First-principles data

compound, space group, system, functional, remark, result, measured
Na3Sr3AsSb2, P-62m, at 4.5 GPa, DSH, -, calculated band gap 1.95 eV, -
InGa3P3As, Amm2, "+1% uniaxial strain along [001], other dimensions held", GFN1-xTB (tight binding), -, lowest ω_opt(Γ) (< 0 if imaginary) 50.30 cm-1, -
Sc2Co2MnFeGe4, C222, -, HSE, not the ground state, calculated band gap 0.00 eV, -
ordered CdBe2S1.5Se1.5, P3m1, -, HSE, -, heat of formation -0.86 eV atom⁻¹, -
chalcopyrite MgSiAs2, -, -, PET-OMAD-S (machine-learned potential), -, volume 23.4 Å3/atom, -
Mg2ScPd2, C2/m, uniaxially strained by -0.8% along [001], GGA-PBEsol, -, volume 17.2 Å3/atom, -
FeSi-type RuSi, P213, +1% uniaxial strain along [110], LDA (VWN), -, calculated band gap 0.18 eV, unstrained RuSi (P213): band gap 0.31 eV (activated resistivity)
CdGa4P4Se, R3m, uniaxially strained by -1% along [0001], GGA-PBEsol, doubtful, εs 12.7, -
Li3NbS3Te, R3m, -1% equibiaxial strain in (0001), GGA-PBEsol, -, elastic strain energy 0.275 meV per atom; average in-plane stress (tensile positive) -0.154 GPa, -
SiSSe, Cmmm, at 4 GPa, r²SCAN+D3(BJ), doubtful, "lattice thermal conductivity at 300 K, averaged over x, y and z 11.38 W/(m·K); mean phonon thermal conductivity κph at 300 K, excluding phonon-isotope scattering 12.05 W/(m·K)", -
Sr2PtZnN, P4/mmm, -, rev-vdW-DF2, -, volume 22.4 Å3/atom, -
Ta5W3N8, C2/m, -, HSE, -, calculated band gap 0.00 eV, -